| formula | space group | case | theory | remark | highest Γ-point phonon frequency [cm^-1] | measured |
|---|---|---|---|---|---|---|
| Al₃BN₂P₂ | #115 | +2.4% biaxial strain in the (001) plane, other dimensions held | optB88-vdW | without LO-TO splitting | 671 | - |
| WRuPtPd | #47 | - | PET-MAD-S 1.6 (machine-learned potential) | without LO-TO splitting | 227 | - |
| ordered Mg₀.₂Cd₀.₈S₀.₂Se₀.₈ | #44 | - | DFT-r2SCAN | without LO-TO splitting | 323 | - |
| ordered W₀.₂₅Mo₀.₇₅S₂ | #187 | +3.38% shear strain between [1-100] and [0001] | rVV10 | without LO-TO splitting | 446 | - |
| Ba₂GeSe₄ | #40 | - | SevenNet-0 (machine-learned potential) | without LO-TO splitting | 249 | - |
| Mg₂RuH₆ | #225 | - | DFT-PBEsol | without LO-TO splitting | 1993 | - |
| BaSbO₃ | #148 | -2.25% biaxial strain in the (11-20) plane | DFT-HSE06 | without LO-TO splitting | 667 | unstrained BaSbO3 (breathing-distorted cubic perovskite, Fm-3m): highest zone-centre phonon 672 cm⁻¹ (powder, Raman scattering) |
| rock-salt MgSe | - | -2% uniaxial strain along [111] | DFT-HSE06 | without LO-TO splitting | 189 | - |
| NbMo | #227 | - | PET-OMAD-S (machine-learned potential) | without LO-TO splitting | 249 | - |
| NiSi2 | Fm-3m | -2.25% biaxial strain in the (110) plane | vdW-DF3-opt2 | without LO-TO splitting | 358 | - |
| Mg3CdTe4 | P-43m | - | DFT-r2SCAN | without LO-TO splitting | 270 | - |
| PtIrCu₂ | #225 | - | DFT-PBEsol | without LO-TO splitting | 237 | - |
| Sc₂Ru₄BCSi₂ | #38 | on the lattice of Sc2Co4BCSi2 | DFT-r2SCAN | without LO-TO splitting | 779 | - |
| SrLaRh₂N₂ | #115 | - | PET-OMat-S (machine-learned potential) | without LO-TO splitting | 760 | - |
| Cs₂MoF₅ | #123 | +1.5% biaxial strain in the (001) plane, other dimensions held | DFT-PBEsol | not the ground state; without LO-TO splitting | 498 | - |
| TeAsBr | #156 | - | HSE06+D3 | without LO-TO splitting | 244 | - |
| ordered Y₂In₁.₅Ga₀.₅Se | #6 | +2.4% uniaxial strain along [010] | DFT-PBEsol | without LO-TO splitting | 226 | - |
| Rb2PdF5 | P4/mmm | at 5 GPa | DFT-PBEsol | without LO-TO splitting | 564 | - |
| CeSnO₄ | #123 | -4.5% biaxial strain in the (001) plane, other dimensions held | DFT-PBEsol | without LO-TO splitting | 656 | - |
| CsCdP | #187 | - | DFT-r2SCAN | without LO-TO splitting | 264 | - |
| Zr₈Pt₂AgAu | #139 | -2.4% biaxial strain in the (100) plane, other dimensions held | DFT-PBEsol | without LO-TO splitting | 244 | - |
| Hf₃PbO₈ | #71 | -3% biaxial strain in the (001) plane | DFT-PBEsol | without LO-TO splitting | 825 | - |
| YAsTe | #129 | at 3 GPa | DFT-PBEsol | without LO-TO splitting | 209 | - |
| Ca₂O₂Cl₃ | #12 | -1% uniaxial strain along [100] | MACE-MPA-0 (machine-learned potential) | doubtful: it relaxed to a cell whose proportions differ from the given one's by over 8%; without LO-TO splitting | 1082 | - |
| SrMoIr | #129 | - | HSE12s | without LO-TO splitting | 270 | - |
| RaAlO6I | P312 | - | PET-MAD-S 1.6 (machine-learned potential) | without LO-TO splitting | 683 | - |
| Al₂TeS₄ | #12 | on the lattice of Ga2TeS4 | r²SCAN+D3(BJ) | without LO-TO splitting | 545 | - |
| HfSnO₄ | #12 | - | DFT-r2SCAN | without LO-TO splitting | 768 | - |
| CsCl-type CoSi | - | - | DFT-PBEsol | without LO-TO splitting | 279 | CoSi (P213): highest zone-centre phonon 420 cm⁻¹ (single crystal, infrared reflectivity) |
| GeO₂ | #119 | - | DFT-r2SCAN | without LO-TO splitting | 957 | GeO2 (rutile-type, P42/mnm): highest zone-centre phonon 873 cm⁻¹ (300 K, micro-Raman spectroscopy) |
| Ta₂MoPd | #123 | - | DFT-r2SCAN | without LO-TO splitting | 243 | - |
| IrCo₂Si₃ | #123 | - | DFT (LDA) | without LO-TO splitting | 437 | - |